First-principles data

Formula & Symmetry & Case & Functional & Result & expt. \\
\hline
B2 CsCl & - & at 1.5 GPa & MACE-MPA-0 (machine-learned potential) & mean atomic volume 34.3 Å³/atom & CsCl (Pm-3m) at ambient pressure: volume 34.84 Å³/atom (diffraction) \\
hexagonal InGaO3 & P63/mmc & -1.5% biaxial strain in the (11-20) plane & DFT-LDA & computed band gap 1.79 eV & unstrained InGaO3 (β-Ga2O3 type, C2/m): band gap 3.3 eV (approximate) \\